stibnite-type Bi2S3 (+2.4% (001) biaxial strain, out-of-plane dimension fixed) was studied in PBE+D3, where its calculated Eg^dir equals 1.342 eV. In experiments on Bi2S3 (Pnma), the smallest direct gap is 1.7 eV (electrodeposited film).
Cs2SnAs2 (cesium tin arsenide) in Ibam was studied in r2SCAN, where its calculated Eg^dir equals 1.535 eV.
Within rigid-ion Morse (force field), ZnO in F-43m (+0.8% uniaxial strain along [111]) (remark: without LO-TO splitting) is found to have an ω_max(Γ) of 469 cm^-1. Experiment gives ZnO (P63mc) a highest zone-centre phonon of 552 cm⁻¹ (the silent B1 mode, at 10 K, by inelastic neutron scattering, on a single crystal).
Within r2SCAN, CaGa2P2 (calcium gallium phosphide) in P6_3/mmc is found to have a mean atomic volume of 21 A^3/atom.
Within r2SCAN, Ag2Nb3S6Te in Amm2 is found to have a cell length a of 8.222 angstrom, a b-axis lattice constant of 9.973 angstrom, a cell parameter along the c axis of 5.771 angstrom, a calculated density of 5.716 g/cm^3, a mean nearest-neighbor separation of 2.493 angstrom and a shortest center-to-vertex distance in the Ag coordination polyhedron of 2.555 angstrom.
CdHg2Te3 (cadmium mercury telluride) in C2 ([100] axis strained uniaxially by +3%) was studied in HSE06@PBE, where its calculated Eg^dir equals 1.310 eV.
CuZnCr4O8 (copper zinc chromium oxide) in I-4m2 was studied in LDA, where its total magnetic moment per atom equals 0.0 μB/atom.
BaSrHf2O6 (barium strontium hafnium oxide) in P4/mmm was studied in HSE06, where its calculated Eg^dir equals 5.522 eV.
HfMoNb2N4 (hafnium molybdenum niobium nitride) in Pmm2 was studied in PBEsol, where its mean density of states in a window of roughly ±0.2 eV centred on EF equals 0.185 states/eV per atom.
Within PET-OMat-S (machine-learned potential), InGa2NAs2 in P3m1 is found to have a mean atomic volume of 21 A^3/atom.
Within PBE, CrO3 in Ama2 (-1.2% biaxial strain in the (001) plane) is found to have a calculated energy gap of 1.9 eV. Experiment gives unstrained CrO3 (Ama2) an optical gap of 2.0 eV.
Within HSE06@PBE, Ca2CdSnF8 (calcium cadmium tin fluoride) in P4mm (lattice fixed to that of Ca2PbSnF8) is found to have a calculated energy gap of 3.4 eV.
Fe3Co2Pd5 intermetallic in C2/m was studied in PBE, where its shortest center-to-vertex distance in the Co coordination polyhedron equals 2.664 angstrom and its maximum distance from Co to its first-shell neighbors equals 2.695 angstrom.
Within r2SCAN, Ca2Y2CP2 in P-6m2 (remark: doubtful) is found to have a mean density of states in a window of roughly ±0.2 eV centred on EF of 0.065 states/eV per atom.
Within SCAN, EuNi2As2 (europium nickel arsenide) in I4/mmm is found to have a total magnetic moment per atom of 1.4 μB/atom.
LiV2O4 spinel ([001] axis strained uniaxially by -1.5%) was studied in SCAN, where its mean density of states in a window of roughly ±0.4 eV centred on EF equals 0.287 states/eV per atom, its DOS spin polarization near EF equals 91.50 % and its highest spin magnetic moment among all atomic sites equals 1.406 μB.
Within PBE, Mg2AsCl in P3m1 (+2.4% biaxial strain in the (0001) plane) is found to have a calculated energy gap of 1.4 eV.
Within SevenNet-l3i5 (machine-learned potential), Pd3Ni3Mn2N2 (palladium nickel manganese nitride) in P4mm ([001] axis strained uniaxially by -1.6%) is found to have a mean atomic volume of 12 A^3/atom.
Co3Ir intermetallic in Pmm2 (+3% (001) biaxial strain) was studied in SevenNet-0 (machine-learned potential), where its energy difference ΔE with respect to the unstrained lattice equals 14.01 meV/atom and its direction-averaged in-plane stress σip (positive for tension) equals 6.190 GPa.
Sc3BN4 in Pm was studied in PBEsol, where its shortest center-to-vertex distance in the B coordination polyhedron equals 1.421 angstrom and its maximum distance from B to its first-shell neighbors equals 1.493 angstrom.
Within GFN1-xTB (tight binding), fluorite-type CoSi2 in Fm-3m (-0.75% (111) biaxial strain) is found to have an energy difference ΔE with respect to the unstrained lattice of 1.037 meV/atom and a direction-averaged in-plane stress σip (positive for tension) of -1.727 GPa.
HfTiO4 (hafnium titanium oxide) in P2_1/m was studied in PBEsol (remark: doubtful), where its electron effective mass m* equals 2.78 m_e.
InAlN2 in P3m1 was studied in GW (G₀W₀@PBE), where its calculated Eg^dir equals 2.046 eV. In the lab, Al0.5In0.5N (alloy, wurtzite, P63mc) shows an optical gap of 2.56 eV (film, sputtered on sapphire, degenerate n-type 10^20-10^21 cm-3, Burstein-Moss shifted).
HfZrO4 in Pmmn was studied in MACE-MPA-0+D3(BJ) (machine-learned potential), where its formation energy per atom equals -3.7 eV/atom.
Within AM05, MoZrN2 (molybdenum zirconium nitride) in P4/mmm is found to have a mean atomic volume of 11 A^3/atom.
Within PBEsol, TiMoS5 in Pmn21 (remark: doubtful: the cell's symmetry or starting geometry may have kept it from a lower structure) is found to have a formation energy per atom of -0.5 eV/atom.
SnSeTe in P63mc (on the lattice of MoSeTe) was studied in rev-vdW-DF2, where its lowest optical phonon frequency at Γ (imaginary shown as negative) equals 31.80 cm^-1.
RbAgO (rubidium silver oxide) in P4/nmm (lattice fixed to that of RbKO) was studied in HSE06, where its calculated energy gap equals 1.5 eV.
Within PBE, LaAlNb2O8 (lanthanum aluminum niobium oxide) in C2 (remark: doubtful: it includes the strain energy of another functional's geometry) is found to have a formation energy per atom of -2.8 eV/atom.
Within rigid-ion Morse (force field), t-ZrO2 (remark: doubtful: this method may have relaxed the cell to another structure than the given one) is found to have a Hill-averaged shear modulus GH of 162.0 GPa, a VRH Young's modulus of 412.6 GPa, a single-crystal elastic constant C11 of 507.3 GPa, a single-crystal elastic constant C12 of 284.9 GPa, a single-crystal elastic constant C13 of 118.6 GPa and a single-crystal elastic constant C33 of 673.5 GPa. In the lab, ZrO2 (P42/nmc) shows a Young's modulus of 210 GPa (tetragonal, ceramic, approximate value, Y2O3-stabilised). In the lab, ZrO2 (monoclinic, P21/c) shows a shear modulus of 96.5 GPa.
Sn8C7Ge in P3m1 was studied in rev-vdW-DF2, where its mean atomic volume equals 18 A^3/atom.
Within LDA, Fe5PtNi4 intermetallic in P4/mmm (remark: doubtful: it includes the strain energy of another functional's geometry) is found to have a formation energy per atom of 0.0 eV/atom.